Calculated properties

DFT (PBEsol) gives CaPdP₂O₆ in R3 a lowest optical phonon at the zone centre (negative if imaginary) of 68.00 cm⁻¹. DFT (PBEsol) predicts that Re4S4Te3Se in R3m (+0.5% biaxial strain in the (0001) plane) has a volume of 20.5 Å³ per atom. DFT (PBEsol) predicts that LaGe2TaO8 in I-4 has an energy of formation of -2.39 eV per atom. PBEsol+D3(BJ) predicts that zinc-blende aluminium antimonide (-1% uniaxial strain along [110]) (remark: without LO-TO splitting) has a top optical phonon of 332 cm⁻¹. Measurements on unstrained AlSb (F-43m) find a highest zone-centre phonon of 319 cm⁻¹ (infrared reststrahlen reflectivity).